PBEsol gives Sb substituting for As in rock-salt tin arsenide [Fm-3m, cubic] (6.25% Sb) a density of states N(E) averaged over approximately E_F ± 0.4 eV of 0.364 states/eV per atom. PBE gives the Fe4Ni3 (110) surface [C2/m, monoclinic] (11.8 Å film) an E_vac − E_F of 4.65 eV. optB88-vdW predicts that LiMg2Ga [Fm-3m] (remark: doubtful: the k-mesh, or the interpolation on it, may be too coarse) has a density of states N(E) averaged over approximately E_F ± 0.4 eV of 0.198 states/eV per atom. When the (100) surface of Ga2O3 (C2/m) is measured, the electron affinity is 4 eV (single crystal, (100) face, photoemission spectroscopy). PBE predicts that the β-gallium(III) oxide (100) surface [C2/m, monoclinic] (18.2 Å film) has an electron affinity of 5.00 eV. PBEsol predicts that a (11-20) slab of tantalum nitride (about 7 Å thick, with V for the outermost Ta) has a calculated band-gap energy of 0.00 eV. PBE predicts that beta-quartz silica (remark: doubtful) has a hole eff. mass (directional harmonic avg.) of 2.843 m0. PBEsol predicts that AlIn2O6Sc [P-6m2, hexagonal] has a lattice parameter along the a axis of 3.358 Å and a cell parameter along the c axis of 12.13 Å. r2SCAN gives Bi substituting for Sb in pyrite-type PtSb2 [Pa-3] (6.25% Bi) a lattice parameter along the a axis of 6.519 Å, a mean distance between the dopant and its 4 nearest neighbours of 2.788 Å and a volume change per atom of 0.826 %. r2SCAN+D3(BJ) predicts that Ge substituting for Ga (next to 1 Ga and 3 S) in GaAlSeS [P3m1] (1 in 8) (remark: doubtful: the moment doesn't fit the electron count, so bands are partly filled on this k-mesh) has a cell spin magnetic moment of 0.556 μ_B and a highest spin moment of any atom of 0.108 μ_B. HSE06@PBE predicts that a free-standing 2D crystal of Bi5SbTe9 [Cm, monoclinic] (1 layer) has an ionisation energy of 5.51 eV. r2SCAN+SOC predicts that a neutral Se vacancy in ThSbSe [P4/nmm] (24-atom cell, from the pure elements) (remark: doubtful: it includes the strain energy of another functional's geometry) has an E_form of 4.57 eV. PBE gives the CrB-type strontium monosilicide (100) surface (7.2 Å film) an E_vac − E_F of 3.34 eV. When undoped AlAs (cubic, F-43m) is measured, the band gap is 2.16 eV (indirect). LAK gives Zn substituting for Al in zinc-blende AlAs [F-43m] (3.7% Zn) a calculated widest gap in the density of states around E_F of 2.114 eV and a calculated HOMO-LUMO gap of 0.000 eV. PBEsol predicts that the CK4SeZn (11-20) surface [R3m, rhombohedral] (11.1 Å film) (remark: doubtful: it includes the strain energy of another functional's geometry) has a specific surface energy of 0.35 J/m^2. r2SCAN predicts that a neutral vacancy on the Sn sublattice (site 1 of 6) in ordered Sn0.6Si0.4 [Cm, monoclinic] (30-atom cell) has a mean outward displacement of first-shell atoms from the defect site of -0.693 Å and a largest displacement of a host atom of 2.720 Å. r2SCAN predicts that Sc2BiO4Br [P4/mmm] (remark: doubtful: it includes the strain energy of another functional's geometry) has a formation energy from the elements of -2.64 eV atom⁻¹.